Simulation summary

Within GGA-PBEsol, Na2LiClBr2 in P3m1 is found to have a direction-averaged hole mass m_h (harmonic mean) of 1.004 m_e.
Within PBEsol+D3, orthorhombic ordered Ga0.2Al0.8P in Imm2 (remark: doubtful: it includes the strain energy of another functional's geometry) is found to have an E_f of -0.54 eV per atom.
rutile tin dioxide (under biaxial strain of +1.6% in the (001) plane, other dimensions fixed) was studied in rigid-ion Morse (force field), where its lowest zone-center optical phonon frequency (negative if imaginary) equals 167.3 cm⁻¹.
rhombohedral Co3NiZr2 in R-3m was studied in GGA-PBE, where its E_f equals -0.35 eV per atom.
Within revPBE, L10 NiFe in P4/mmm (remark: without LO-TO splitting) is found to have a highest optical phonon frequency at Γ of 280 cm⁻¹.
In5SbAs4 in I-4m2 was studied in r²SCAN, where its volume equals 29.8 A^3/atom.
Within GGA-PBE, rhombohedral CuNi2Co in R3m (uniaxial strain ∥ [11-20]: -2.4%) is found to have a volume of 11.0 A^3/atom.
Within GGA-PBE, a free-standing 2D crystal of GeSb2SeTe3 (biaxially strained in plane by +0.5%) (remark: doubtful) is found to have an electron affinity of 4.26 eV.
Within GGA-PBE, PbHfO2S in P4/mmm (at 12 GPa) is found to have a relative change in volume ΔV/V_0 of -8.449 %.
Within GGA-PBE, orthorhombic NiHfSi2 in Pmn2_1 (uniaxial strain ∥ [100]: -0.75%) is found to have a D(E) averaged from about 0.2 eV below to about 0.2 eV above E_F of 0.280 states/eV per atom, an E_strain of 0.435 meV/atom and a stress along the uniaxial loading direction (positive for tension) of -1.245 GPa.
Cu2GeSiO6 in R3 was studied in GGA-PBEsol, where its volume equals 9.3 A^3/atom.
Within GGA-PBE, 4H-silicon carbide is found to have a theoretical minimum direct band gap of 3.345 eV. Experimentally, SiC (cubic, F-43m) has a smallest direct gap of 6.0 eV (300 K).
Within GGA-PBEsol, trigonal GaB3N2P2 in P3m1 is found to have a volume of 10.1 A^3/atom.
4H-tin diselenide in P6_3mc ((0001) in-plane biaxial strain of -1.5%) was studied in PBE+D3(BJ), where its E_strain equals 4.400 meV/atom and its avg. in-plane stress (+ = tension) equals -1.873 GPa.
nickel (Ni) was studied in r²SCAN, where its magnetic moment per atom equals 0.73 μB/atom. Experimentally, it has a saturation moment per atom of 0.62 μB (ground state).
Within PET-OMat-S (machine-learned potential), B2 rubidium chloride (under biaxial strain of +1% in the (110) plane, other dimensions fixed) is found to have an E_strain of 0.736 meV/atom and an avg. in-plane stress (+ = tension) of 0.357 GPa.
zinc-blende Si0.5Ge0.5 in F-43m was studied in rSCAN, where its bulk modulus equals 85 GPa.
LiCaP in P-62m (+2% biaxial strain in the (0001) plane, other dimensions held) was studied in AM05, where its direction-averaged hole mass m_h (harmonic mean) equals 0.320 m_e, its E_strain equals 5.248 meV/atom and its avg. in-plane stress (+ = tension) equals 2.165 GPa.
Within LAK, YAlN2 in P3m1 is found to have a direction-averaged hole mass m_h (harmonic mean) of 1.764 m_e.
Within GGA-PBEsol, hexagonal Sn2SbBr in P-6m2 is found to have a bulk modulus of 38 GPa.
Within SevenNet-l3i5 (machine-learned potential), orthorhombic Sn2Mn3V3 in Amm2 ((001) in-plane biaxial strain of +0.8%) is found to have a volume of 14.7 A^3/atom.
Within PET-OMat-S (machine-learned potential), monoclinic Al2InSc3N6 in C2 (uniaxial strain ∥ [001]: -3%, transverse dimensions constant) is found to have an E_strain of 12.61 meV/atom and a stress along the uniaxial loading direction (positive for tension) of -12.94 GPa.
tetragonal ordered Hf0.5Zr0.5N in P4/mmm ((100) in-plane biaxial strain of +3%) was studied in PET-OMAD-S (machine-learned potential), where its E_strain equals 28.79 meV/atom and its avg. in-plane stress (+ = tension) equals 12.88 GPa.
A free-standing 2D crystal of SnNbSe4 (using the NbSnS4 cell parameters) was studied in GGA-PBEsol, where its D(E) averaged from about 0.2 eV below to about 0.2 eV above E_F equals 0.412 states/eV per atom.
rhombohedral AlInMgO4 in R3m (P = 6 GPa) was studied in PBE+D4, where its theoretical band gap equals 2.83 eV.
In3CuS3Te2 in P-62m was studied in GGA-PBE, where its lowest zone-center optical phonon frequency (negative if imaginary) equals -63.89 cm⁻¹.
Within GGA-PBEsol, orthorhombic Ni3Ru3WTi in Pmm2 ((100) in-plane biaxial strain of +4.5%) is found to have a D(E) averaged from about 0.2 eV below to about 0.2 eV above E_F of 1.023 states/eV per atom, an E_strain of 38.80 meV/atom and an avg. in-plane stress (+ = tension) of 9.500 GPa.
Within LDA (VWN), bcc silver is found to have an average Fermi velocity of 13.77 10⁵ m/s.
trigonal TiHf2S3Se3 in P3m1 was studied in optB88-vdW, where its E_f equals -1.56 eV per atom.
Within PBE+D3(BJ), trigonal selenium (Se) in P3_121 ((0001) in-plane biaxial strain of +1.5%) is found to have a lowest zone-center optical phonon frequency (negative if imaginary) of 121.8 cm⁻¹.
Cs2LiInCl6 in Fm-3m was studied in AM05 (remark: without LO-TO splitting), where its highest optical phonon frequency at Γ equals 267 cm⁻¹. When Cs2LiInCl6 (R-3m) is measured, the highest zone-centre phonon is 321 cm⁻¹ (powder, Raman).
Within GGA-PBE, TiAs in F-43m is found to have a bulk modulus of 74 GPa.